At the PET-OMat-S (machine-learned potential) level, GaSnTi<sub>6</sub> (P-6m2, #187) (remark: without LO-TO splitting) shows a highest-frequency Γ mode without LO–TO splitting of 266 cm-1.
At the MACE-MPA-0 (machine-learned potential) level, PtSiW (Cmcm, #63) (remark: doubtful: it relaxed to a cell whose proportions differ from the given one's by over 8%; without LO-TO splitting) shows a highest-frequency Γ mode without LO–TO splitting of 253 cm-1.
According to MACE-MPA-0 (machine-learned potential), Co2PdSi6 (Immm) (remark: without LO-TO splitting) has a highest-frequency Γ mode without LO–TO splitting of 361 cm-1.
According to PBEsol, anatase titanium dioxide (I4<sub>1</sub>/amd, #141) (+2% uniaxial strain parallel to [110]) (remark: without LO-TO splitting) has a highest-frequency Γ mode without LO–TO splitting of 615 cm-1. When unstrained TiO2 (anatase, I41/amd) is measured, the highest zone-centre phonon is 639 cm⁻¹ (powder, Raman).